{"formula": "W2CSi", "sg": "R-3m", "xc": "PBEsol+SOC", "calculated band gap [eV]": 0.0}
{"formula": "Ti2GaTlS6", "sg": "Pmm2", "xc": "PBE0", "calculated smallest direct gap [eV]": 2.626}
{"formula": "ordered W0.25Mo0.75Se2", "sg": "Pm", "xc": "r2SCAN+D3(BJ)", "density [g/cm³]": 7.272, "mean distance to the nearest neighbour [Å]": 2.536, "lattice constant a [Å]": 5.923, "lattice constant b [Å]": 3.296, "lattice constant c [Å]": 12.94, "β of the conventional cell [°]": 94.13}
{"formula": "Ti2ZrNbSi4", "sg": "Pmmm", "xc": "PBE+rVV10L", "density of states within about 0.2 eV of the Fermi level [states/eV per atom]": 0.541}
{"formula": "Cd2PbSnS4", "sg": "Cmmm", "xc": "PET-OMAD-S (machine-learned potential)", "bulk modulus [GPa]": 64}
{"formula": "zirconium disulphide", "sg": "P-3m1", "xc": "B3LYP", "calculated smallest direct gap [eV]": 2.586}
{"formula": "MoSSe", "sg": "P-6m2", "xc": "PBE+D3(BJ)", "volume [Å³/atom]": 18}
{"formula": "GaInS3", "sg": "R3c", "case": "-1.5% (0001) biaxial strain", "xc": "SevenNet-l3i5+D3(BJ) (machine-learned potential)", "lowest optical phonon at the zone centre (negative if imaginary) [cm⁻¹]": 48.01}
{"formula": "SnSi5C6", "sg": "P3m1", "xc": "PBEsol", "calculated band gap [eV]": 0.8}
{"formula": "AgMn8O13", "sg": "R-3", "xc": "r2SCAN", "largest spin moment on one atom [μB]": 3.870}
{"formula": "palladium", "xc": "AM05", "density of states within about 0.2 eV of the Fermi level [states/eV per atom]": 2.129, "mean Fermi velocity [10⁵ m/s]": 2.972, "shear modulus (Hill average) [GPa]": 56.13, "Young's modulus (Hill average) [GPa]": 154.4, "elastic constant C11 [GPa]": 249.7, "elastic constant C12 [GPa]": 185.0, "experimental value": "shear modulus = 43.44 GPa (fcc (A1)), Young's modulus = 112 GPa, C11 = 227.1 GPa (single crystal, 300 K), C12 = 173 GPa (fcc)"}
{"formula": "Cu3Ni2", "sg": "C2/m", "case": "-1.5% (001) biaxial strain", "xc": "PET-OMAD-S (machine-learned potential)", "energy relative to the unstrained cell [meV/atom]": 3.651, "mean in-plane stress, positive in tension [GPa]": -3.783}
{"formula": "ordered Zr1.5Ti0.5N", "sg": "Pm", "xc": "rev-vdW-DF2", "remark": "doubtful: it includes the strain energy of another functional's geometry", "energy of formation [eV/atom]": -1.4}
{"formula": "Au5PdSn6", "sg": "P-3m1", "xc": "vdW-DF", "energy of formation [eV/atom]": -0.1}
{"formula": "ordered W0.5Mo0.5S0.5Se1.5", "sg": "P3m1", "case": "ε_[11-20] = -1%, uniaxial", "xc": "PBE+D3(BJ)", "remark": "doubtful", "mean electron mass [m_e]": 0.51}
{"formula": "PdPtTe4", "sg": "C2/m", "xc": "PBEsol", "calculated band gap [eV]": 0.0}
{"formula": "AlAg", "sg": "P-6m2", "case": "(0001) plane strained biaxially by +2.4%, remaining dimensions unchanged", "xc": "PBE", "density of states within about 0.2 eV of the Fermi level [states/eV per atom]": 0.272, "mean Fermi velocity [10⁵ m/s]": 9.903, "energy relative to the unstrained cell [meV/atom]": 11.84, "mean in-plane stress, positive in tension [GPa]": 4.199}
{"formula": "3C-carborundum", "sg": "F-43m", "case": "under +1.2% shear between [001] and [110]", "xc": "PET-OMat-S+D3(BJ) (machine-learned potential)", "energy relative to the unstrained cell [meV/atom]": 1.033, "shear stress [GPa]": 2.810}
{"formula": "Sc2MnGeTe5", "sg": "P3m1", "xc": "rev-vdW-DF2", "net moment [μB/atom]": 0.5}
{"formula": "WNbS3Te", "sg": "P3m1", "xc": "r2SCAN", "remark": "doubtful: it includes the strain energy of another functional's geometry", "energy of formation [eV/atom]": -0.8}
{"formula": "PdPtSbBi", "sg": "P3m1", "xc": "revTPSS", "density of states within about 0.2 eV of the Fermi level [states/eV per atom]": 0.554, "mean Fermi velocity [10⁵ m/s]": 7.060}
{"formula": "Sn3ZnO4", "sg": "I4mm", "case": "ε_[001] = -2%, uniaxial", "xc": "SevenNet-l3i5+D3(BJ) (machine-learned potential)", "volume [Å³/atom]": 17}
{"formula": "GaSe", "case": "sheet", "xc": "PBEsol", "lowest optical phonon at the zone centre (negative if imaginary) [cm⁻¹]": 54.20}
{"formula": "NbTaRuO6", "sg": "C2/m", "xc": "PBEsol", "energy of formation [eV/atom]": -2.2}
{"formula": "layered perovskite rubidium lanthanum tantalate", "xc": "HSE06@PBE", "calculated band gap [eV]": 4.1, "experimental value": "band gap = 3.88 eV (powder, diffuse reflectance)"}
{"formula": "ordered AlP0.25As0.75", "sg": "Amm2", "xc": "PBEsol", "bulk modulus [GPa]": 76}
{"formula": "Li2SnMoO6", "sg": "R3", "xc": "r2SCAN", "remark": "doubtful: it includes the strain energy of another functional's geometry", "energy of formation [eV/atom]": -2.0}
{"formula": "ordered SnS0.5Se1.5", "sg": "P3m1", "case": "lattice fixed to that of W2SSe3", "xc": "HSE06", "calculated band gap [eV]": 0.0}
{"formula": "ordered Ta0.5Nb0.5MoP2", "sg": "Amm2", "case": "+1.5% (001) biaxial strain", "xc": "MACE-MPA-0 (machine-learned potential)", "volume [Å³/atom]": 15}
{"formula": "ordered W0.25Mo0.75S0.25Se1.75", "case": "nanosheet, biaxial in-plane strain ε = -2%", "xc": "GFN1-xTB (tight binding)", "hole mass (harmonic mean over directions) [m_e]": 1.099, "energy relative to the unstrained cell [meV/atom]": 8.459, "mean in-plane stress, positive in tension [N/m]": -2.200}
{"formula": "zincblende iron mononitride", "case": "+1.2% (001) biaxial strain", "xc": "PET-MAD-S 1.6 (machine-learned potential)", "remark": "without LO-TO splitting", "top optical phonon [cm-1]": 656}
{"formula": "CuCo8NbTi2", "sg": "Pmm2", "xc": "r2SCAN", "longest distance from Co to its first shell of neighbours [Å]": 2.739}